Simulation summary

crystal & symmetry & system & method & remark & net spin moment [μB per atom] & experiment \\
\hline
Na$_{6}$VMn$_{2}$F$_{18}$ (sodium vanadium manganese fluoride) & P$\bar{3}$m1 & - & PBE+U & - & 0.26 & - \\
SrCu$_{2}$B$_{2}$O$_{6}$ & I4/mcm & +3% biaxial strain in the (100) plane & hybrid DFT (HSE06) & not the ground state; doubtful & 0.18 & - \\
ScCoP (scandium cobalt phosphide) & Pnma & - & DFT-PBE & - & 0.00 & - \\
CaCu5-type LaCo$_{5}$ & P6/mmm & - & DFT (LDA) & - & 1.07 & saturation moment per atom 1.18 μB (CaCu5 type, 4.2 K) \\
cubic perovskite BaRuO$_{3}$ & Pm$\bar{3}$m & at 4 GPa & DFT-PBEsol & doubtful & 0.21 & BaRuO3 (3C cubic perovskite, Pm-3m) at ambient pressure: saturation moment per atom 0.16 μB \\
Pt-Ni compound PtNi & R$\bar{3}$m & - & DFT (LDA) & - & 0.48 & Ni0.5Pt0.5 (alloy, Fm-3m): saturation moment per atom 0.22 μB (average moment per atom) \\
V-Cr-Ga compound V$_{3}$Cr$_{2}$Ga$_{6}$ & Pmmn & - & DFT-PBE & - & 0.05 & - \\
calcite-type FeBO3 & R-3c & - & DFT-PBE & not the ground state & 1.00 & - \\
CeLaFe4 & F-43m & - & r²SCAN+rVV10 & doubtful & 1.13 & - \\
MoFe & Cmmm & - & DFT-PBEsol & - & 0.00 & - \\
Co$_{3}$NiSiGe & Pm & - & revPBE & - & 0.31 & - \\
NbMoCo6 & P-6m2 & -3.6% uniaxial strain along [11-20] & LDA (VWN) & - & 0.00 & - \\
Pd-Ni compound PdNi$_{6}$ & Immm & - & revPBE & - & 0.62 & - \\
Co-Pd-Ni compound Co$_{2}$PdNi$_{2}$ & R$\bar{3}$m & +2% biaxial strain in the (0001) plane & DFT (LDA) & - & 1.03 & - \\
EuPd$_{2}$C$_{2}$ (europium palladium carbide) & Fddd & - & PBE+U & - & 1.41 & - \\
Pb2TiRuO6 & P4/mmm & - & LDA (VWN) & - & 0.00 & - \\